First-principles data

- FeVAsO$_6$ (P4$_2$nm): r2SCAN+U volume 9.8 Å³ per atom
- Ti8MnAl2 (Immm): r2SCAN volume 16.4 Å³ per atom
- Sc$_3$FeAl$_3$Ge$_2$ (P-62m): r2SCAN volume 17.0 Å³ per atom
- LaMn$_3$Si$_2$ (C2/m): r2SCAN volume 18.1 Å³ per atom
- CsPrGeI$_6$ (P312): r2SCAN+rVV10 volume 48.6 Å³ per atom
- LaPt2Sn2 (P21/m): r2SCAN volume 22.8 Å³ per atom
- C$_{10}$H$_{12}$S$_3$ (C2/m): r2SCAN+rVV10 volume 10.1 Å³ per atom
- Ag$_2$(NO$_3$)Cl (Pnma): r2SCAN volume 14.9 Å³ per atom [measured: volume 15.18 Å³/atom (diffraction)]